Simulation summary

2H-barium nickelate, +1% biaxial strain parallel to (0001)
functional: PBEsol
strain energy: 1.743 meV per atom
average in-plane normal stress (+ tensile, − compressive): 2.116 GPa

La2GeTiO6 [R-3]
functional: HSE06
calculated density: 6.119 g/cm^3
average nearest-neighbor distance ⟨d_NN⟩: 2.072 Å
lattice parameter along the a axis: 5.851 Å
cell parameter along the c axis: 13.57 Å
avg. NN distance at the Ge site (6 neighbors): 2.274 Å

HfZrTi2Ta4Ge4 [Amm2]
functional: HSE06
V/N: 17.7 Å^3/atom

TaWMo2C4 [P3m1]
functional: PBEsol
intrinsic resistivity at 300 K: 24.3 micro-ohm cm

Ge2SSeTe2 [Pm]
functional: rSCAN
remark: doubtful: it includes the strain energy of another functional's geometry
formation energy per atom: -0.06 eV per atom

Al3As2Sb [I-4m2], at 6 GPa
functional: r²SCAN
calculated direct band gap: 1.618 eV

LaTi2Ni [P4/mmm]
functional: HSE06
V/N: 18.8 Å^3/atom

zinc selenide, +0.5% uniaxial strain parallel to [110]
functional: PBEsol
lowest optical-branch frequency at the BZ center (negative for an imaginary mode): 208.4 cm-1
orientation-averaged phonon thermal conductivity at 300 K: 19.24 W/mK
orientation-averaged phonon thermal conductivity at 300 K for isotopically pure material: 20.25 W/mK
measured: unstrained ZnSe (F-43m): thermal conductivity 0.19 W/(cm K) (300 K, lattice part)

SrWS4 [I41/a]
functional: MACE-MPA-0 (machine-learned potential)
formation energy per atom: -0.98 eV per atom

Sc2AgGa3 [Pmm2]
functional: PBEsol
formation energy per atom: -0.57 eV per atom

rock-salt zinc oxide, -1% uniaxial strain parallel to [001]
functional: PET-OMat-S (machine-learned potential)
V/N: 10.2 Å^3/atom
measured: unstrained ZnO (P63mc): volume 11.80 Å³/atom (diffraction)

GaAl3N4 [Amm2]
functional: PET-MAD-S 1.6 (machine-learned potential)
V/N: 10.7 Å^3/atom

CdMg3Te4 [Pmm2]
functional: HSE06
bulk modulus B: 38 GPa

TaVSi [Imma]
functional: LAK
formation energy per atom: -0.49 eV per atom

α-strontium metasilicate, (100)-plane biaxial strain: +1.6%, cell clamped out of plane
functional: rigid-ion Morse (force field)
strain energy: 3.513 meV per atom
average in-plane normal stress (+ tensile, − compressive): 2.174 GPa

MgScZnNi [F-43m]
functional: PET-OMat-S (machine-learned potential)
bulk modulus B: 81 GPa

MgZrCu [P4/nmm]
functional: EAM (force field)
remark: doubtful: it relaxed to a cell whose proportions differ from the given one's by over 8%; without LO-TO splitting
top zone-centre optical mode: 273 cm-1

Mg2ZnO3 [Cc], -2.4% biaxial strain parallel to (001)
functional: PBEsol
ε_s: 6.7

YScCuAg [P4mm]
functional: HISS+SOC
electronic DOS in a window of about ±0.2 eV centered on the Fermi energy: 0.529 states/eV per atom
avg. Fermi velocity v_F: 5.081 10⁵ m/s

Be2SnSiAs4 [I-4]
functional: HISS
calculated direct band gap: 1.938 eV
directional harmonic mean hole mass ⟨1/m_h*⟩⁻¹: 0.218 m_e
Hill shear modulus: 58.78 GPa
Hill-averaged Young's modulus: 141.9 GPa
elastic tensor component C11: 139.4 GPa
elastic tensor component C12: 52.00 GPa

TaNb3AsP3 [Pmm2]
functional: PBEsol
electronic DOS in a window of about ±0.2 eV centered on the Fermi energy: 0.126 states/eV per atom
Hill shear modulus: 114.7 GPa
Hill-averaged Young's modulus: 289.0 GPa
Poisson's ratio from the Hill-averaged bulk and shear moduli: 0.259
isotropic aggregate V_P: 6.570 km/s
speed of sound (shear waves, polycrystal): 3.745 km/s

ScInAlN3 [P3m1]
functional: r²SCAN
remark: without LO-TO splitting
top zone-centre optical mode: 683 cm-1

CrB-type nickel monoboride, +6.75% shear, axes [100] and [010]
functional: r²SCAN
average nearest-neighbor distance ⟨d_NN⟩: 1.933 Å
minimum distance from B to its nearest neighbors: 1.784 Å
d_max from B to its first coordination shell: 1.784 Å

BaLa2Se3 [P-3m1]
functional: HSE06
V/N: 30.4 Å^3/atom

dhcp Pd [P63/mmc]
functional: r²SCAN
remark: without LO-TO splitting
top zone-centre optical mode: 220 cm-1

LaSn2Ge2 [P-3m1]
functional: BEEF-vdW
formation energy per atom: -0.27 eV per atom

Hf2Pd [I4/mcm]
functional: HSE06
calculated band-gap energy: 0.00 eV

La2SnN [R-3m]
functional: PBEsol
lowest optical-branch frequency at the BZ center (negative for an imaginary mode): 68.51 cm-1

GaAl3PSb3 [R3m]
functional: HSE06
remark: doubtful
calculated band-gap energy: 0.22 eV

AlCu [P6/mmm], -1.2% uniaxial strain along [1-100]
functional: AM05
V/N: 14.8 Å^3/atom
measured: unstrained AlCu (C2/m): volume 14.03 Å³/atom (diffraction)

HfZrS2Te2 [Cm]
functional: rVV10
electronic DOS in a window of about ±0.2 eV centered on the Fermi energy: 0.127 states/eV per atom
Hill shear modulus: 18.59 GPa
Hill-averaged Young's modulus: 46.55 GPa
Poisson's ratio from the Hill-averaged bulk and shear moduli: 0.252

nickel carbodiimide [P-6m2]
functional: AM05
V/N: 9.0 Å^3/atom
measured: NiCN2 (P63/mmc): volume 9.98 Å³/atom (293 K, diffraction)